With r2SCAN+rVV10, we obtain for AuPRb₂ [Cmcm, no. 63] a volume per atom of 30.2 Å^3/atom. Calculations on O₈P₂RbTa [C2/m, no. 12] with r2SCAN+rVV10 yield a volume per atom of 15.3 Å^3/atom. With r2SCAN meta-GGA, we obtain for K2TeCl4 [I4/mmm] a volume per atom of 31.3 Å^3/atom. Calculations on HMgPd [P2₁3, no. 198] with r2SCAN meta-GGA yield a volume per atom of 11.8 Å^3/atom. With r2SCAN meta-GGA, we obtain for C₃Mo₂Sc₂ [C2/m, no. 12] a volume per atom of 13.0 Å^3/atom. With r2SCAN+rVV10, we obtain for mercurous oxide (Hg₂O) [P3₁21, no. 152] a volume per atom of 18.7 Å^3/atom. Calculations on GeMgNa₂S₄ [I-4, no. 82] with r2SCAN meta-GGA yield a volume per atom of 23.8 Å^3/atom. With r2SCAN+rVV10, we obtain for Br₃Ge₂InSe₂ [R3m, no. 160] a volume per atom of 27.1 Å^3/atom. Calculations on Os₃Sb₂Ti₂ [R3m, no. 160] with r2SCAN meta-GGA yield a volume per atom of 17.1 Å^3/atom. Calculations on Be₂F₅Li [C2, no. 5] with r2SCAN+rVV10 yield a volume per atom of 11.2 Å^3/atom. With r2SCAN+rVV10, we obtain for BIn₄N₃Ti₈ [P-3m1, no. 164] a volume per atom of 14.7 Å^3/atom. With r2SCAN meta-GGA, we obtain for Al₇CoLi₃Ni₃ [R-3, no. 148] a volume per atom of 12.3 Å^3/atom. With DFT (PBE), we obtain for KLiSe3 [Cmc21] a volume per atom of 26.4 Å^3/atom. With r2SCAN+rVV10, we obtain for S₄Se₂Sn₃ [C2/m, no. 12] a volume per atom of 24.2 Å^3/atom. Calculations on Sb₇Ti₄Zr₆ [P-31m, no. 162] with r2SCAN meta-GGA yield a volume per atom of 21.0 Å^3/atom. Calculations on GaLa₃ [Pm-3m, no. 221] with r2SCAN meta-GGA yield a volume per atom of 30.1 Å^3/atom. With r2SCAN meta-GGA, we obtain for caesium hexafluorohafnate (Cs₂HfF₆) [Amm2, no. 38] a volume per atom of 19.2 Å^3/atom. When Cs2HfF6 (P-3m1) is measured, the volume is 19.65 Å³/atom (diffraction). With r2SCAN meta-GGA, we obtain for ClCs₂NO₃ [Cm, no. 8] a volume per atom of 23.9 Å^3/atom. Calculations on CaC2-type lutetium dicarbide with r2SCAN+rVV10 yield a volume per atom of 12.6 Å^3/atom. With r2SCAN meta-GGA, we obtain for Ge₃Ir₂Lu₃ [Cmcm, no. 63] a volume per atom of 19.0 Å^3/atom. Experiment gives it a volume of 19.00 Å³/atom (diffraction). With r2SCAN+rVV10, we obtain for dipotassium triselenide (K₂Se₃) [Cmc2₁, no. 36] a volume per atom of 29.8 Å^3/atom. As measured, it has a volume of 30.89 Å³/atom (diffraction). With r2SCAN+rVV10, we obtain for NaPSr [P4/nmm, no. 129] a volume per atom of 25.3 Å^3/atom. With r2SCAN meta-GGA, we obtain for CsNaSe [P6₃/mmc, no. 194] a volume per atom of 35.8 Å^3/atom. Experiment gives CsNaSe (P4/nmm) a volume of 33.56 Å³/atom (diffraction). With r2SCAN+rVV10, we obtain for In₄NiSr [Cmcm, no. 63] a volume per atom of 23.1 Å^3/atom. Calculations on Na₂O₃Ti [C2/c, no. 15] with r2SCAN meta-GGA yield a volume per atom of 13.2 Å^3/atom. Calculations on CuNiZn [I4mm, no. 107] with DFT (PBEsol) yield a volume per atom of 11.5 Å^3/atom. With DFT (PBE), we obtain for HfN₂Zn [P3m1, no. 156] a volume per atom of 12.3 Å^3/atom. With r2SCAN meta-GGA, we obtain for cesium trichlorostannate (CsSnCl₃) [Pna2₁, no. 33] a volume per atom of 35.1 Å^3/atom. In experiments on CsSnCl3 (Pm-3m), the volume is 33.35 Å³/atom (diffraction). Calculations on Au₃SiTl [P4/nmm, no. 129] with r2SCAN meta-GGA yield a volume per atom of 21.5 Å^3/atom. Calculations on Bi₂PbS₄ [Pnma, no. 62] with r2SCAN meta-GGA yield a volume per atom of 26.1 Å^3/atom. Measurements on it find a volume of 25.03 Å³/atom (diffraction). Calculations on B₄Ca₄K₃LiO₁₂ [R3, no. 146] with r2SCAN meta-GGA yield a volume per atom of 14.4 Å^3/atom. Calculations on B1 caesium iodide with r2SCAN+rVV10 yield a volume per atom of 56.5 Å^3/atom. Measurements on CsI (Pm-3m) find a volume of 47.62 Å³/atom (diffraction).